DFT results

Crystal & Symmetry & Functional & Volume per atom [Å^3/atom] & lab value \\
\hline
trigonal NaBaPO₄ & P3m1 & DFT (r2SCAN) & 14.1 & - \\
tetragonal La₃Bi₃Te₂ & I4/mmm & DFT (r2SCAN) & 34.6 & - \\
monoclinic ZnGa₆Al & Pm & r2SCAN+rVV10 & 18.7 & - \\
trigonal Li₂Zn₃H & P3̄m1 & DFT (r2SCAN) & 12.1 & - \\
YZrSb & I4/mmm & DFT-PBEsol & 24.4 & - \\
VO2(ClO2) & Cc & r2SCAN+rVV10 & 13.3 & - \\
LiAlH4 & I41/a & DFT (r2SCAN) & 8.9 & LiAlH4 (P21/c): volume = 11.47 Å³/atom (diffraction) \\
tetragonal Na₄Cu₂OTe₂ & I4/mmm & DFT (r2SCAN) & 34.4 & - \\